DFT results

- Ba4 Ga1 O8 Ta1 in C2/m, No. 12, +2.4% uniaxial deformation along [100]: DFT (r2SCAN) calculated E$_g$ (direct) 3.664 eV
- Be3ZnS2Te2 in R3m: vdW-DF-cx calculated E$_g$ (direct) 2.002 eV
- As2Sb2SeTe5 in Pm, +1% biaxial strain in the (001) plane, other dimensions held: DFT (r2SCAN) (remark: doubtful: the k-points may have missed a band edge, or a crossing of bands) calculated E$_g$ (direct) 0.314 eV
- Mg1 S3 Se1 Zn3 in Pm, No. 6: HSE06@PBE calculated E$_g$ (direct) 2.944 eV
- gallium phosphide (GaP): hybrid DFT (HSE06) calculated E$_g$ (direct) 2.894 eV [experiment: smallest direct gap 2.9 eV (0 K)]
- silica (SiO$_2$) in Fddd, No. 70, +2.4% uniaxial deformation along [001]: DFT (PBEsol) calculated E$_g$ (direct) 5.543 eV [experiment: unstrained SiO2 (P42/mnm): optical gap 8.75 eV (single crystal, 290 K, optical absorption threshold)]
- ordered CsI$_{0.5}$Br$_{0.5}$ in P4/mmm, No. 123: hybrid DFT (HSE06) calculated E$_g$ (direct) 4.751 eV
- ScCdInO4 in R3m, at 2.5 GPa: DFT (r2SCAN) calculated E$_g$ (direct) 1.797 eV